When ordered GaTe₀.₅Se₀.₅ in P-6m2, hexagonal (-2% uniaxial strain along [11-20]) is calculated with DFT-HSE06, the theoretical band gap is 1.07 eV. Measurements on GaTe0.5Se0.5 (alloy, monoclinic, C2/m) find a band gap of 1.8 eV (nanostructure, photoluminescence).
When alpha-PtO₂ in P-3m1, trigonal (+3.6% biaxial strain in the (0001) plane) is calculated with PBE0@PBE, the theoretical band gap is 3.13 eV. Experiment gives PtO2 (P-3m1) a band gap of 1.8 eV (nanostructure, quoted from Jin et al.).
We ran DFT (LDA) on Ta₅NbN₃ (tantalum niobium nitride) in Cm, monoclinic (+1% biaxial strain in the (001) plane) and found that its theoretical band gap is 0.00 eV.
When GeTi₂O₆ in C222, orthorhombic (on the lattice of GeHf2O6) is calculated with vdW-DF-C09, the theoretical band gap is 3.06 eV.
We ran DFT-PBE on ordered Sc₀.₇₅In₀.₂₅N in Cmmm, orthorhombic (+2.4% biaxial strain in the (001) plane, other dimensions held) and found that its theoretical band gap is 0.73 eV.
When a sheet of CdCl2 is calculated with DFT-PBE, the theoretical band gap is 3.88 eV.
When ordered In₀.₂₅Ga₀.₂₅Al₀.₅N in P3m1, trigonal (-1% biaxial strain in the (0001) plane) is calculated with HSEsol, the theoretical band gap is 2.23 eV.
When ordered PbHf₀.₅Ti₀.₅O₃ in Fm-3m, cubic (+2% biaxial strain in the (001) plane) is calculated with DFT (LDA), the theoretical band gap is 2.22 eV.
When AlBNP in P-6m2, hexagonal is calculated with PBE0, the theoretical band gap is 1.10 eV.
We ran PBE0@PBE on ordered Ge₁.₅Si₁.₅N₄ in P-6, hexagonal (+1.2% biaxial strain in the (0001) plane) and found that its theoretical band gap is 4.95 eV.
When IrCaS₂O in Cmcm, orthorhombic is calculated with DFT-r2SCAN, the theoretical band gap is 0.00 eV.
When Rb₃Au₃Sb₂ (rubidium gold antimonide) in R-3m, rhombohedral (-2.25% uniaxial strain along [0001], other dimensions held) is calculated with PBEsol+D3(BJ), the theoretical band gap is 0.79 eV.
When BiPO₄ in Pbcn, orthorhombic is calculated with DFT-PBE, the theoretical band gap is 3.24 eV. Measurements on BiPO4 (phase not stated) find a band gap of 3.7 eV.
We ran vdW-DF2 on PbSnSeTe in P4/mmm and found that its theoretical band gap is 0.50 eV.
We ran DFT-PBE on ZrSi5C5Sn in P3m1 and found that its theoretical band gap is 0.00 eV.
When a sheet of SnGeSeTe (+1.6% uniaxial strain along a shortest lattice vector) is calculated with DFT (LDA), the theoretical band gap is 0.63 eV.